## GeO2 (space group C2/c)
MACE-MPA-0 (machine-learned potential) results
mean atomic volume: 17 Å³ per atom
experiment: GeO2 (P42/mnm): volume 9.23 Å³/atom (diffraction)

## hcp Pt (space group P63/mmc), +1.5% biaxial strain in the (0001) plane
MACE-MPA-0 (machine-learned potential) results
mean atomic volume: 16 Å³ per atom
experiment: unstrained Pt (Fm-3m): volume 15.09 Å³/atom (diffraction)

## tetragonal Ga2Ru (space group P4/mmm)
DFT-LDA results
mean atomic volume: 16 Å³ per atom

## triclinic GaLiMo2O8 (space group P-1), ε_biax = -2.4% in the (010) plane
PET-MAD-S 1.6 (machine-learned potential) results
mean atomic volume: 13 Å³ per atom
experiment: unstrained GaLiMo2O8 (P-1): volume 12.93 Å³/atom (293 K, diffraction)